compound; symmetry; case; experimental value; theory; remark; result
InGa; Pm-3m; Al_Ga center, 1 in 16; -; LDA; doubtful; D(E) averaged from about 0.4 eV below to about 0.4 eV above EF 0.475 states/eV per atom
WMoC; P21/c; -; -; GGA-PBE; -; D(E) averaged from about 0.4 eV below to about 0.4 eV above EF 0.516 states/eV per atom
HfTiSi4; F222; -; -; GGA-PBE; -; D(E) averaged from about 0.4 eV below to about 0.4 eV above EF 0.333 states/eV per atom
HfZrS2Te2; Pm; neutral Zr_Hf center (site 2 of 2), 24-atom cell; -; LAK; -; D(E) averaged from about 0.4 eV below to about 0.4 eV above EF 0.152 states/eV per atom
B2 CaTl; -; -; -; r²SCAN; -; D(E) averaged from about 0.4 eV below to about 0.4 eV above EF 0.457 states/eV per atom
La2Ni4Zn3Ge3; P6/mmm; -; -; GGA-PBEsol; -; D(E) averaged from about 0.4 eV below to about 0.4 eV above EF 0.543 states/eV per atom
CaNi2P2; I4/mmm; neutral Ca_Ni center, 25-atom cell; -; revTPSS; -; D(E) averaged from about 0.4 eV below to about 0.4 eV above EF 0.376 states/eV per atom
Hf4CN3; Pm-3m; neutral v_Hf center (next to 6 N), 32-atom cell; -; AM05; -; D(E) averaged from about 0.4 eV below to about 0.4 eV above EF 0.220 states/eV per atom
LaCrGe3; P63/mmc; -; ordered moment = 1.4 μB (hexagonal perovskite, for Cr, 5 K, neutron powder diffraction); LDA; -; "D(E) averaged from about 0.4 eV below to about 0.4 eV above EF 0.457 states/eV per atom; spin polarization around the Fermi energy -3.40 %; largest on-site spin moment 1.236 μB"
Nb2CAs MAX phase; P63/mmc; -; -; GGA-PBEsol; -; D(E) averaged from about 0.4 eV below to about 0.4 eV above EF 0.358 states/eV per atom
Nb2CAl; R-3m; -; -; GGA-PBE; -; D(E) averaged from about 0.4 eV below to about 0.4 eV above EF 0.547 states/eV per atom
HfTiB4; P6/mmm; Nb_Ti center, 1 in 4; -; GGA-PBEsol; -; D(E) averaged from about 0.4 eV below to about 0.4 eV above EF 0.157 states/eV per atom
LaB4C2; P4/mmm; neutral v_La center, 28-atom cell; -; PW91; -; D(E) averaged from about 0.4 eV below to about 0.4 eV above EF 0.245 states/eV per atom
Li3TlTe3; Pm-3m; neutral v_Tl center, 28-atom cell; -; r²SCAN; -; D(E) averaged from about 0.4 eV below to about 0.4 eV above EF 0.445 states/eV per atom
Pt2Al3; P-3m1; -; -; r²SCAN+D3(BJ); -; D(E) averaged from about 0.4 eV below to about 0.4 eV above EF 0.178 states/eV per atom
NbSi3C4; R3m; neutral v_Si center (site 1 of 3), 32-atom cell; -; rev-vdW-DF2; doubtful: the average over energy may be far from the value at the Fermi level itself, and can even change the other way; D(E) averaged from about 0.4 eV below to about 0.4 eV above EF 0.331 states/eV per atom
Hf5NbCN5; P3m1; Ti_Hf center (site 4 of 5), 1 in 15; -; GGA-PBE; -; D(E) averaged from about 0.4 eV below to about 0.4 eV above EF 0.313 states/eV per atom
Hf2TiC3; P2/m; vanadium replacing Ti, 1 in 4; -; GGA-PBEsol; -; D(E) averaged from about 0.4 eV below to about 0.4 eV above EF 0.201 states/eV per atom
TiTaO4; I41md; Co_Ti center, 1 in 6; -; r²SCAN; -; "D(E) averaged from about 0.4 eV below to about 0.4 eV above EF 0.239 states/eV per atom; spin polarization around the Fermi energy 55.77 %; total magnetic moment per cell 6.91 μB; largest on-site spin moment 2.533 μB"
NbSiC2; P3m1; Zr substituting for Nb (site 1 of 2), 1 in 8; -; GGA-PBEsol; -; D(E) averaged from about 0.4 eV below to about 0.4 eV above EF 0.347 states/eV per atom
body-centered cubic Li; -; -; -; GGA-PBEsol; -; D(E) averaged from about 0.4 eV below to about 0.4 eV above EF 0.477 states/eV per atom
Ir3Co5; Fmm2; under -3.6% of biaxial strain in the (100) plane ({11-20} on the underlying hexagonal axes); -; GGA-PBEsol; -; "D(E) averaged from about 0.4 eV below to about 0.4 eV above EF 1.181 states/eV per atom; spin polarization around the Fermi energy -7.32 %; largest on-site spin moment 1.437 μB"
Cu6AlSn; Pmm2; neutral v_Cu center (site 1 of 4), 32-atom cell; -; GGA-PBE; -; D(E) averaged from about 0.4 eV below to about 0.4 eV above EF 0.295 states/eV per atom
Ni3Al5; P4/mmm; neutral H_i center, 32-atom cell; -; GGA-PBEsol; -; D(E) averaged from about 0.4 eV below to about 0.4 eV above EF 0.332 states/eV per atom
MnFeNi; P3m1; neutral Fe_Mn center, 27-atom cell; -; r²SCAN; doubtful: the cells may be in different spin or electronic states, so their differences needn't come from the stated change; "D(E) averaged from about 0.4 eV below to about 0.4 eV above EF 0.890 states/eV per atom; spin polarization around the Fermi energy -25.57 %; total magnetic moment per cell 56.83 μB; largest on-site spin moment 2.777 μB"
NbWS3Se; P3m1; Fe_Nb center, 1 in 4; -; GFN1-xTB (tight binding); -; D(E) averaged from about 0.4 eV below to about 0.4 eV above EF 0.317 states/eV per atom
Si2CGe; Pmn21; -; -; SCAN; -; D(E) averaged from about 0.4 eV below to about 0.4 eV above EF 0.087 states/eV per atom
Co3PdGeSi3; R3; Al_Co center, 16.7% Al; -; RPBE; doubtful: the average over energy may be far from the value at the Fermi level itself, and can even change the other way; D(E) averaged from about 0.4 eV below to about 0.4 eV above EF 0.422 states/eV per atom
CoPd2Ni; P4/mmm; -; -; optB88-vdW; -; "D(E) averaged from about 0.4 eV below to about 0.4 eV above EF 1.466 states/eV per atom; spin polarization around the Fermi energy -70.07 %; largest on-site spin moment 1.906 μB"
CaAl2CGe; P3m1; -; -; SCAN; -; D(E) averaged from about 0.4 eV below to about 0.4 eV above EF 0.165 states/eV per atom
NbTi3O8; Pmm2; neutral v_O center (site 6 of 6), 24-atom cell; -; GGA-PBEsol; -; D(E) averaged from about 0.4 eV below to about 0.4 eV above EF 0.480 states/eV per atom
ZrSe3; P21/m; neutral v_Zr center, 32-atom cell; -; r²SCAN; -; D(E) averaged from about 0.4 eV below to about 0.4 eV above EF 0.302 states/eV per atom